First-principles data

| compound | space group | system | functional | remark | result | observed |
|---|---|---|---|---|---|---|
| Sn4AuSb2 | C2/m | - | PET-OMAD-S (machine-learned potential) | - | G_VRH 12.54 GPa; Young's modulus (Voigt–Reuss–Hill average) 33.93 GPa; Poisson's ratio (Voigt–Reuss–Hill average) 0.353; longitudinal acoustic velocity (polycrystalline average) 2.666 km/s; S-wave velocity of the polycrystalline material 1.270 km/s; Debye temperature derived from elastic moduli 140.2 K | - |
| Th2S2SeH2 | - | As substituting for Se in a sheet, sublattice concentration 1/4 | HSE06 | - | electron affinity (EA) 6.78 eV | - |
| Ag2Au9Sr3 | C2/m | neutral interstitial B, 28-atom supercell, elemental reference states | PBEsol | - | formation enthalpy 1.52 eV | - |
| Y2GaTe | Cmcm | - | r2SCAN | - | DOS within ~0.2 eV of EF 0.599 states/eV per atom | - |
| (11-20)-oriented Al2SrH2 surface | P-3m1 | slab thickness = 13.5 Å | PBEsol | - | surface energy per unit area 1.17 J/m² | - |
| Au2Mo | Cmcm | - | r2SCAN | - | lattice constant a 8.539 Å; unit-cell parameter b 5.012 Å; c 4.693 Å; density 16.20 g cm⁻³; ⟨dNN⟩ 2.752 Å; average distance between Mo and its 12 nearest neighbours 2.861 Å | - |
| MnY2AsO8 | I-4m2 | - | optPBE-vdW | doubtful: it includes the strain energy of another functional's geometry | formation energy -2.60 eV/atom | - |
| Fe3Ge | Fm-3m | Cd substituting for Fe (next to 8 Fe), 1 in 24 | PBEsol | - | ΔE_sub 2.37 eV | - |
| Bi2O2ClBr | - | neutral Br vacancy in a sheet, supercell of 24 atoms at an in-plane biaxial strain of -2%, chemical potentials of the pure elements | MS2 | doubtful: it includes the strain energy of another functional's geometry | formation enthalpy 2.95 eV | - |
| B11 AgTi | P4/nmm | - | r2SCAN | - | lattice constant a 2.901 Å; c 8.149 Å | a = 2.903 Å |
| W3P2N | P-62c | - | mBEEF | - | V/N 12.9 A^3/atom | - |
| Rb2Sb2Al2O7 | P-3m1 | Cl substituting for O (5-fold site), sublattice concentration 1/14 | HSE06 | - | mean dopant–neighbour distance over the 2 closest atoms 2.613 Å; relative change in mean atomic volume 3.487 % | - |
| ZnSiO3 | Ibam | Sb substituting for Si, 1 in 8 | LDA | doubtful: it includes the strain energy of another functional's geometry | ΔE_sub 6.42 eV | - |
| (001)-oriented Fe3Si4 surface | C2/m | slab thickness = 8.9 Å | HSE06 | doubtful: it includes the strain energy of another functional's geometry | surface energy per unit area 1.56 J/m² | - |
| Sc4KCs3Te8 | Imm2 | - | BLYP | doubtful: it includes the strain energy of another functional's geometry | alloy formation enthalpy from the P63/mmc parent compounds CsScTe2 and KScTe2 4.864 meV per atom | - |
| (001)-oriented Ni5Pt2Co2 surface | C2/m | slab thickness = 10.8 Å | PBEsol+DMFT | - | computed E_gap 0.00 eV | - |
| CoFCl | P21/m | - | sX-LDA | - | net spin moment 1.00 μ_B/atom | - |
| (001)-oriented GaLiSi2O6 clinopyroxene surface | C2/c | slab thickness = 5.0 Å | HSE06 | - | computed Eg (direct) 3.610 eV | - |
| (010)-oriented Ba3SiI2 surface | Fddd | slab thickness = 10.4 Å | SOGGA | - | computed Eg (direct) 0.354 eV | - |
| Pt2B | - | (10-11)-cut slab, approx. thickness 10 Å, Ni instead of the outermost Pt | PBEsol | - | work function 5.51 eV | - |
| La3SbO3 | C2/m | Ge substituting for Sb, x_Ge = 16.7% | HSE06 | - | computed energy gap between occupied and unoccupied states 0.000 eV | - |
| Mg2YPd4Zn | R-3m | neutral Zn vacancy, 32-atom cell, from the pure elements | MS-B86bl | doubtful: it includes the strain energy of another functional's geometry | formation enthalpy 2.05 eV | - |
| lonsdaleite (carbon) | - | - | r2SCAN | - | lattice constant a 2.505 Å; c 4.172 Å; density 3.518 g cm⁻³; ⟨dNN⟩ 1.538 Å; average distance between C and its 4 nearest neighbours 1.544 Å | a = 2.518, c = 4.183 Å (polycrystal, XRD Rietveld refinement); C (hexagonal diamond (lonsdaleite, 2H), P63/mmc): density 3.52 g/cm³ (theoretical density from lattice constants) |
| IrO2 | P42/mnm | Zn substituting for Ir, 1 in 8 | LDA | - | DOS within ~0.4 eV of EF 0.480 states/eV per atom | - |
| Bi8AuNi3 | R-3 | - | HISS | - | DOS within ~0.4 eV of EF 0.361 states/eV per atom | - |
| (10-10)-oriented Cu2Mg surface | P63/mmc | slab thickness = 8.5 Å | HISS | - | DOS within ~0.2 eV of EF 0.294 states/eV per atom | - |
| CdZnSSe | Pmn21 | Cl substituting for Se, 1 in 8 | LDA | doubtful: it includes the strain energy of another functional's geometry | ΔE_sub 0.69 eV | - |
| SnSi5N8 | F-43m | - | G0W0+BSE | - | refractive index at 589 nm including excitonic effects 2.335 | - |
| KIBr2 | R-3m | neutral I-on-Br antisite, 28-atom cell | r2SCAN | - | largest atomic shift in the host crystal 0.315 Å | - |
| Al3Cu2PdZr2Sc | Amm2 | Cd substituting for Pd, sublattice concentration 1/4 | r2SCAN | - | DOS within ~0.4 eV of EF 0.555 states/eV per atom | - |
| (110)-oriented Pb5Ba3 surface | Cmcm | slab thickness = 14.0 Å | r2SCAN | - | surface energy per unit area 0.44 J/m² | - |
| W3Ta5 | P4/mmm | neutral Ta vacancy (site 1 of 3), in the tantalum-rich limit, using a cell of 32 atoms | HSE06 | doubtful: it includes the strain energy of another functional's geometry | formation enthalpy 5.79 eV | - |